{"compound": "CdSn4Te5", "space_group": "I4/m", "method": "r²SCAN+rVV10", "bulk modulus K [GPa]": 47}
{"compound": "Hf3AlC2", "space_group": "R-3m, no. 166", "system": "neutral aluminum vacancy defect (Vac_Al)", "method": "r2SCAN", "M_tot(with vacancy) − M_tot(pristine) [Bohr magnetons]": 0.00}
{"compound": "BaMgIr", "space_group": "P4/nmm, no. 129", "method": "r²SCAN+rVV10", "ΔEf [eV per atom]": -0.22}
{"compound": "KNbSe2", "space_group": "P63/mmc", "method": "r²SCAN+rVV10", "bulk modulus K [GPa]": 67}
{"compound": "alpha-Fe2O(PO4)", "method": "r²SCAN+U", "bulk modulus K [GPa]": 139}
{"compound": "TmIr4B4", "space_group": "P42/n, no. 86", "method": "r2SCAN", "V/N [Å^3/atom]": 12.6}
{"compound": "LaTa3O9", "space_group": "Pmma, no. 51", "method": "r2SCAN", "self-trapping energy EST of a hole [eV]": 0.88, "depth of the hole polaron level [eV]": 2.06}
{"compound": "Nd2CuGa3", "space_group": "Imm2, no. 44", "method": "r2SCAN", "remark": "4f levels left out", "calculated E_gap [eV]": 0.00}
{"compound": "Zr6Mo12O47Se", "space_group": "Cm, no. 8", "method": "HSE06", "calculated minimum direct energy gap [eV]": 2.86, "calculated Eg^SOC [eV]": 2.76}
{"compound": "In4Hf9N6", "space_group": "P-3m1, no. 164", "method": "r2SCAN", "V/N [Å^3/atom]": 15.5}
{"compound": "Ni4V9O27", "space_group": "P-1", "system": "(100) surface", "method": "r²SCAN+U", "E_ads(H) on an anion [eV]": -2.58}
{"compound": "ZrSi2N4", "space_group": "P-3m1, no. 164", "method": "r2SCAN", "density ρ [g cm⁻³]": 4.28, "formation energy with respect to competing phases [meV/atom]": 256, "E_coh [eV per atom]": 6.08}
{"compound": "Cs5SbTe4O4F26", "space_group": "P1, no. 1", "method": "HSE06", "calculated Eg^SOC [eV]": 5.07}
{"compound": "Ta2NiPt3", "space_group": "Pmm2", "method": "r2SCAN", "bulk modulus K [GPa]": 262}
{"compound": "Mg4Co2TiO8", "space_group": "I4/mmm, no. 139", "method": "r2SCAN", "density ρ [g cm⁻³]": 4.33, "formation energy with respect to competing phases [meV/atom]": 63, "E_coh [eV per atom]": 5.44}
{"compound": "uranium trialuminide", "space_group": "Pm-3m, no. 221", "method": "r2SCAN", "V/N [Å^3/atom]": 19.7, "measured": "volume = 19.23 Å³/atom (diffraction)"}